Calculated properties

MACE-MPA-0 (machine-learned potential) run on Ge₂MgRh₂Y (space group P3̄m1) finished: elastic stiffness constant C44 = 49.15 GPa, Poisson's ratio ν_H in the Hill approximation = 0.279, longitudinal wave speed c_L in a polycrystal = 4.864 km/s, v_t (polycrystal) = 2.693 km/s, Debye temperature derived from elastic moduli = 341.2 K
mBEEF run on CoLiO₂ (space group P6₃/mmc) finished: volume = 8.1 Å^3/atom [observed: CoLiO2 (R-3m): volume = 8.06 Å³/atom (diffraction)]
SG4 run on PdZn₈ (space group I4/mmm) finished: DOS within ~0.2 eV of E_F = 0.240 states/eV per atom
optB86b-vdW run on CO₂ (space group Cmce) (remark: without LO-TO splitting) finished: ω_max(Γ) = 2348 cm^-1 [observed: CO2 (alpha-CO2 (cubic), Pa-3): highest zone-centre phonon = 2344 cm⁻¹ (film, 65 K, infrared transmission spectroscopy)]
r²SCAN run on AsBiPbRb₂Sn (space group Pm) finished: volume = 38.3 Å^3/atom
r²SCAN+D3(BJ)-ATM run on CNSi₂V₄ (space group P3̄m1) finished: E_form = -0.74 eV per atom
r²SCAN run on B₂N₃Sc (space group P6̄m2) finished: DOS within ~0.4 eV of E_F = 0.400 states/eV per atom
HSE run on H₄MgNa₂ (space group I4/mmm) finished: elastic stiffness constant C44 = 27.19 GPa, longitudinal wave speed c_L in a polycrystal = 6.720 km/s